DFT results

crystal & space group & system & method & result & observed \\
\hline
CsK$_{2}$Br$_{3}$ & Immm & - & HSE & lattice parameter a 4.849 angstrom; b lattice parameter 6.989 angstrom; length of lattice vector c 14.68 angstrom & - \\
GaSF & - & sheet & r²SCAN & lattice parameter a 3.623 angstrom; b lattice parameter 5.075 angstrom; out-of-plane distance between the outermost atoms 4.213 angstrom & - \\
Ta$_{3}$Nb$_{4}$Rh & - & (110) slab, around 9 Å in thickness & GGA-PBEsol & lattice parameter a 4.595 angstrom; b lattice parameter 12.93 angstrom; average nearest-neighbor distance 2.716 angstrom; out-of-plane distance between the outermost atoms 6.846 angstrom & - \\
Ba2ZnSn & P21/m & Sb substituting for Sn, 1 in 8 & r²SCAN & lattice parameter a 7.054 angstrom; b lattice parameter 4.841 angstrom; length of lattice vector c 9.509 angstrom; average nearest-neighbor distance at the 2-coordinate dopant site 3.080 angstrom; volume change per atom 0.069 % & - \\
ordered inverse spinel dizinc titanate & - & - & r²SCAN & lattice parameter a 6.011 angstrom; length of lattice vector c 8.397 angstrom & a = 5.993, c = 8.427 Å (diffraction) \\
ZnMo$_{2}$O$_{7}$ & P2$_{1}$ & - & GGA-PBEsol & lattice parameter a 5.917 angstrom; length of lattice vector c 7.995 angstrom; interaxial angle β in the conventional cell 98.02 degrees & - \\
Sc$_{6}$In$_{2}$O & Fm-3m & - & r²SCAN & lattice parameter a 8.988 angstrom; crystal density 4.714 g/cm3; average nearest-neighbor distance 2.435 angstrom; mean nearest-neighbour (NN) separation for scandium 2.222 angstrom & - \\
CsLiCdTe$_{2}$ & I-4m2 & - & HSE & lattice parameter a 4.665 angstrom; length of lattice vector c 15.89 angstrom & - \\
Y$_{4}$RuIr$_{2}$ & R-3m & - & r²SCAN & lattice parameter a 4.804 angstrom; length of lattice vector c 23.46 angstrom; crystal density 8.937 g/cm3; average nearest-neighbor distance 2.932 angstrom; minimum distance between any two atoms 2.932 angstrom & - \\
Nb5Pd4Au & P4/mmm & - & r²SCAN & lattice parameter a 2.811 angstrom; length of lattice vector c 20.69 angstrom; crystal density 11.04 g/cm3; average nearest-neighbor distance 2.811 angstrom; minimum distance between any two atoms 2.811 angstrom & - \\
MgZn3Si2O8 & Imm2 & Au substituting for Mg, 1 in 4 & r²SCAN & lattice parameter a 5.638 angstrom; b lattice parameter 5.862 angstrom; length of lattice vector c 8.388 angstrom; average nearest-neighbor distance at the 4-coordinate dopant site 2.187 angstrom; volume change per atom 1.391 % & - \\
Fe$_{6}$CoPt & I4/mmm & - & GGA-PBEsol & lattice parameter a 5.757 angstrom; length of lattice vector c 5.727 angstrom & - \\
Cu2GaAlS2Se2 & C2 & Pd substituting for Cu (site 2 of 2), 1 in 10 & r²SCAN & lattice parameter a 7.769 angstrom; b lattice parameter 10.75 angstrom; length of lattice vector c 5.451 angstrom; average nearest-neighbor distance at the 4-coordinate dopant site 2.496 angstrom; volume change per atom 0.681 % & - \\
Bi$_{4}$As$_{3}$ & R-3m & - & r²SCAN & lattice parameter a 4.189 angstrom; length of lattice vector c 38.65 angstrom & - \\
Zr$_{2}$Ni$_{2}$Ag & P4/mbm & $\mathrm{Al_{Ni}}$ center, 1 in every 12 substituted & r²SCAN & lattice parameter a 7.112 angstrom; length of lattice vector c 3.302 angstrom; average nearest-neighbor distance at the 9-coordinate dopant site 2.775 angstrom; volume change per atom 1.441 % & - \\
Y$_{2}$Pd$_{5}$Ag & I4/mmm & - & r²SCAN & lattice parameter a 5.893 angstrom; length of lattice vector c 8.036 angstrom & - \\
Rb$_{2}$ThAg$_{2}$Se$_{4}$ & C2/m & - & r²SCAN & lattice parameter a 15.72 angstrom; b lattice parameter 4.341 angstrom; length of lattice vector c 8.225 angstrom & - \\
ZnC & P-3m1 & $\mathrm{Si_{C}}$ center, 1 in every 18 substituted & r2SCAN+D3(BJ) & lattice parameter a 2.506 angstrom; length of lattice vector c 9.447 angstrom; average nearest-neighbor distance at the 3-coordinate dopant site 1.767 angstrom; volume change per atom 0.398 % & - \\
Ca$_{3}$Pt$_{3}$Cu & Cmcm & $\mathrm{Zn_{Cu}}$ center, 1 in every 6 substituted & r²SCAN & lattice parameter a 4.232 angstrom; b lattice parameter 10.24 angstrom; length of lattice vector c 13.80 angstrom; average nearest-neighbor distance at the 4-coordinate dopant site 2.533 angstrom; volume change per atom 0.293 % & - \\
Mg$_{2}$Cd$_{3}$S$_{3}$Se$_{2}$ & R3m & - & HSE & lattice parameter a 4.171 angstrom; length of lattice vector c 51.26 angstrom; crystal density 4.129 g/cm3; average nearest-neighbor distance 2.538 angstrom; minimum distance between any two atoms 2.453 angstrom & - \\
MgMoN$_{2}$ & P6$_{3}$/mmc & $\mathrm{Cr_{Mg}}$ center, 1 in every 8 substituted & r²SCAN & lattice parameter a 2.912 angstrom; length of lattice vector c 10.52 angstrom; average nearest-neighbor distance at the 6-coordinate dopant site 2.130 angstrom; volume change per atom 0.067 % & - \\
InBiS$_{2}$ & R-3m & - & r²SCAN & lattice parameter a 3.753 angstrom; length of lattice vector c 25.35 angstrom; crystal density 6.250 g/cm3; average nearest-neighbor distance 2.650 angstrom; Bi–neighbour distance averaged over the 2 closest atoms 2.770 angstrom & - \\
LaTa2Ir2 & I4/mmm & Ni substituting for Ir, 25% Ni & r²SCAN & lattice parameter a 4.443 angstrom; length of lattice vector c 10.56 angstrom; average nearest-neighbor distance at the 5-coordinate dopant site 2.570 angstrom; volume change per atom -2.022 % & - \\
Pb$_{4}$SnS$_{2}$Se$_{3}$ & R-3m & - & r²SCAN & lattice parameter a 4.289 angstrom; length of lattice vector c 52.53 angstrom; crystal density 7.430 g/cm3; average nearest-neighbor distance 3.011 angstrom; minimum distance between any two atoms 2.997 angstrom & - \\
β-niobium subcarbide & P-31m & - & r²SCAN & lattice parameter a 5.432 angstrom; length of lattice vector c 4.948 angstrom; crystal density 7.795 g/cm3; average nearest-neighbor distance 2.188 angstrom; minimum distance between any two atoms 2.186 angstrom & a = 5.417, c = 4.972 Å (hexagonal); Nb2C (Mo2C type, hexagonal, P63/mmc): density = 7.85 g/cm³ (calculated from the lattice) \\
CaLa$_{3}$Se$_{4}$ & Pm-3m & - & r²SCAN & lattice parameter a 6.078 angstrom & - \\
WGe2 & I4/mmm & Sc substituting for W, 1 in 9 & r²SCAN & lattice parameter a 3.340 angstrom; length of lattice vector c 8.249 angstrom; average nearest-neighbor distance at the 10-coordinate dopant site 2.771 angstrom; volume change per atom 1.817 % & - \\
Chevrel-phase Mo$_{3}$S$_{4}$ & - & $\mathrm{Se_{S}}$ center (3-fold site), 1 in every 16 substituted & r²SCAN & lattice parameter a 9.275 angstrom; length of lattice vector c 10.93 angstrom; average nearest-neighbor distance at the 3-coordinate dopant site 2.545 angstrom; volume change per atom 0.267 % & - \\
chalcopyrite silver indium diselenide & I-42d & $\mathrm{Re_{Ag}}$ center, 1 in every 10 substituted & r²SCAN & lattice parameter a 6.118 angstrom; length of lattice vector c 12.03 angstrom; average nearest-neighbor distance at the 4-coordinate dopant site 2.392 angstrom; volume change per atom 0.199 % & - \\
SrGaAlS$_{4}$ & P4/nbm & - & r²SCAN & lattice parameter a 7.486 angstrom; length of lattice vector c 5.947 angstrom & - \\
n = 2 Ruddlesden–Popper Sr$_{3}$Ti$_{2}$O$_{7}$ & - & $\mathrm{Sc_{Ti}}$ center, 1 in every 8 substituted & r²SCAN & lattice parameter a 3.927 angstrom; length of lattice vector c 20.40 angstrom; average nearest-neighbor distance at the 6-coordinate dopant site 2.051 angstrom; volume change per atom 1.520 % & - \\
FeNi7 & P4/mmm & - & r²SCAN & lattice parameter a 4.955 angstrom; length of lattice vector c 3.480 angstrom & - \\